r2SCAN+D3(BJ) predicts that CO2 (R-3c) (at 1 GPa) (remark: without LO-TO splitting) has a highest optical phonon frequency at Γ of 2415 1/cm. In experiments on CO2 (alpha-CO2 (cubic), Pa-3), the highest zone-centre phonon is 2344 cm⁻¹ (film, 65 K, infrared transmission spectroscopy).

DFT (PBEsol) gives rhombohedral CdSnBr6 (R-3) (remark: without LO-TO splitting) a highest optical phonon frequency at Γ of 192 1/cm.

r2SCAN meta-GGA predicts that tetragonal AgCd2InSe4 (I-42m) (remark: without LO-TO splitting) has a highest optical phonon frequency at Γ of 204 1/cm.

HSE06+D3 gives monoclinic SrOBr (C2/m) (remark: without LO-TO splitting) a highest optical phonon frequency at Γ of 920 1/cm.

HSE06 hybrid DFT predicts that tetragonal BeZnGe2As4 (I-4) (+0.5% uniaxial deformation along [110]) (remark: without LO-TO splitting) has a highest optical phonon frequency at Γ of 513 1/cm.

r2SCAN+D3(BJ) predicts that monoclinic Bi4SOSe2Cl4 (Cm) (+3% uniaxial deformation along [001]) (remark: without LO-TO splitting) has a highest optical phonon frequency at Γ of 479 1/cm.

rVV10 gives triclinic ordered InSe2.5S0.5 (P1) (+2% uniaxial deformation along [001]) (remark: without LO-TO splitting) a highest optical phonon frequency at Γ of 264 1/cm.

r2SCAN meta-GGA predicts that rhombohedral Pb4CdS5 (R-3m) (remark: without LO-TO splitting) has a highest optical phonon frequency at Γ of 245 1/cm.

SevenNet-0 (machine-learned potential) gives rhombohedral TlGaF6 (R-3) (remark: without LO-TO splitting) a highest optical phonon frequency at Γ of 555 1/cm.

r2SCAN+rVV10 gives orthorhombic WO2Cl2 (tungsten dioxydichloride) (Pmc2_1) (remark: without LO-TO splitting) a highest optical phonon frequency at Γ of 1003 1/cm.

vdW-DF2 gives AcCuOTe (P4/nmm) (remark: without LO-TO splitting) a highest optical phonon frequency at Γ of 374 1/cm.

MACE-MPA-0+D3(BJ) (machine-learned potential) gives AgKH2 (R3m) (remark: without LO-TO splitting) a highest optical phonon frequency at Γ of 1012 1/cm.

r2SCAN+rVV10 gives trigonal ordered Hf0.2Ti0.8Se2 (P-3m1) (remark: without LO-TO splitting) a highest optical phonon frequency at Γ of 308 1/cm.

r2SCAN meta-GGA predicts that monoclinic Na2CaHfTe4 (P2/m) (remark: without LO-TO splitting) has a highest optical phonon frequency at Γ of 208 1/cm.

r2SCAN+rVV10 gives MoWSe2Te2 (P3m1) (remark: without LO-TO splitting) a highest optical phonon frequency at Γ of 324 1/cm.

PET-OMAD-S (machine-learned potential) predicts that tetragonal Li5Cu3 (P4/mmm) (remark: without LO-TO splitting) has a highest optical phonon frequency at Γ of 372 1/cm.

DFT-LDA gives cubic AlVO4 (aluminum orthovanadate) (F-43m) (under biaxial strain of +2% in the (001) plane) (remark: without LO-TO splitting) a highest optical phonon frequency at Γ of 1038 1/cm.

r2SCAN meta-GGA gives trigonal PdZn2 (P-3m1) (remark: without LO-TO splitting) a highest optical phonon frequency at Γ of 197 1/cm.

DFT (PBEsol) predicts that Cs2MoF5 (P4/mmm) (+1.5% biaxial strain in the (001) plane) (remark: not the ground state; without LO-TO splitting) has a highest optical phonon frequency at Γ of 498 1/cm.

DFT (PBEsol) gives monoclinic CsTl2TaO4 (Cm) (remark: without LO-TO splitting) a highest optical phonon frequency at Γ of 843 1/cm.

HSE06 hybrid DFT gives Mg4PdGa (I422) (remark: without LO-TO splitting) a highest optical phonon frequency at Γ of 265 1/cm.

PET-OMAD-S (machine-learned potential) predicts that orthorhombic Ti2VAu (Ama2) (remark: without LO-TO splitting) has a highest optical phonon frequency at Γ of 309 1/cm.

PET-MAD-S 1.6 (machine-learned potential) gives trigonal CdSn2Se2Te (P3m1) (remark: without LO-TO splitting) a highest optical phonon frequency at Γ of 152 1/cm.

rVV10+SOC predicts that AuCu I (uniaxially strained by +2% along [110], zero transverse strain) (remark: without LO-TO splitting) has a highest optical phonon frequency at Γ of 177 1/cm.